- stishovite (SiO2) in P42/mnm, uniaxial ε_[110] = +2.4%, ε_⊥ = 0: DFT-r2SCAN total (electronic + ionic) dielectric constant 12; vs lab value: unstrained SiO2 (amorphous, fused silica): static permittivity 3.78
- tetragonal SrHfO3: DFT-PBEsol total (electronic + ionic) dielectric constant 35; vs lab value: SrHfO3 (Pnma): static permittivity 31 (ceramic, at 1 MHz)
- Nowotny–Juza LiZnP: DFT-PBEsol total (electronic + ionic) dielectric constant 15; vs lab value: static permittivity 9.6 (zincblende)
- tetragonal CdSnO2 (cadmium tin oxide) in I4mm: PBE+D3(BJ) (remark: doubtful) total (electronic + ionic) dielectric constant 11
- rhombohedral ordered Cs0.5Na0.5F in R-3m, (0001) biaxial strain, ε = +0.5%: DFT-PBE total (electronic + ionic) dielectric constant 12
- tetragonal CaPbSe2 (calcium lead selenide) in P4/mmm: DFT-PBE (remark: doubtful) total (electronic + ionic) dielectric constant 47
- Cu2CN2 in I4/mmm, -1.5% biaxial strain in the (100) plane: DFT-PBEsol total (electronic + ionic) dielectric constant 16
- cubic SrTiO3, uniaxial [111] strain of -4.5%: DFT (LDA) (remark: doubtful) total (electronic + ionic) dielectric constant 374; vs lab value: unstrained SrTiO3 (Pm-3m): static permittivity 310 (300 K, at 10-1000 GHz)
- orthorhombic ordered Ga0.2Al0.8Sb in Imm2, (100) biaxial strain, ε = -0.75%: DFT-PBEsol (remark: doubtful) total (electronic + ionic) dielectric constant 14
- WMoS3Se in P3m1, -1.5% uniaxial strain along [0001]: PBE+D3(BJ) (remark: doubtful) total (electronic + ionic) dielectric constant 13
- cubic GaAs (gallium arsenide) in F-43m, lattice parameters set to GaP values: DFT-PBE (remark: doubtful) total (electronic + ionic) dielectric constant 14; vs lab value: unstrained GaAs (cubic, F-43m): static permittivity 12.8 (298 K)
- trigonal LaLuO3 (lanthanum lutetium oxide) in P3m1: DFT-PBEsol total (electronic + ionic) dielectric constant 21; vs lab value: LaLuO3 (perovskite, Pnma): static permittivity 22 (single crystal)
- cubic SnS2 (tin sulfide) in Fd-3m, uniaxial [110] strain of +2%: DFT-r2SCAN total (electronic + ionic) dielectric constant 13; vs lab value: unstrained SnS2 (P-3m1): static permittivity 17.8 (in the basal plane)
- LiNO3 in R-3c: DFT-r2SCAN total (electronic + ionic) dielectric constant 7
- ReO3-type AlF3, uniaxial ε_[001] = +3%, ε_⊥ = 0: DFT-PBEsol total (electronic + ionic) dielectric constant 5; vs lab value: unstrained AlF3 (R-3c): static permittivity 6
- tetragonal perovskite PbTiO3, uniaxial ε_[001] = +1.6%, ε_⊥ = 0: DFT-PBE total (electronic + ionic) dielectric constant 31; vs lab value: unstrained PbTiO3 (P4mm): static permittivity 200 (ceramic, approximate)
- rutile HfO2 in P42/mnm, (001) biaxial strain, ε = -0.8%: DFT-PBEsol total (electronic + ionic) dielectric constant 26; vs lab value: HfO2 (phase not stated): static permittivity 25 (gate dielectric)
- rhombohedral La2ScAlO6 (lanthanum scandium aluminum oxide) in R-3, (0001) biaxial strain, ε = -1.6%: DFT-PBEsol total (electronic + ionic) dielectric constant 36
- Na4B2O5 in C2/c, -1% biaxial strain in the (100) plane: DFT-PBE total (electronic + ionic) dielectric constant 7
- rhombohedral ordered AlP0.75As0.25 in R3m, +4.5% shear deformation between [0001] and [11-20]: DFT-PBE total (electronic + ionic) dielectric constant 11
- CsMgBr3 in P63/mmc: DFT-r2SCAN total (electronic + ionic) dielectric constant 8
- orthorhombic NaSi2N3 in Cmc21, uniaxial [010] strain of -0.8%: DFT-PBEsol total (electronic + ionic) dielectric constant 8
- hexagonal LiCuS (lithium copper sulfide) in P63/mmc, (0001) biaxial strain, ε = +1%: DFT-PBE (remark: doubtful) total (electronic + ionic) dielectric constant 45
- CaC2-I: DFT-PBE total (electronic + ionic) dielectric constant 10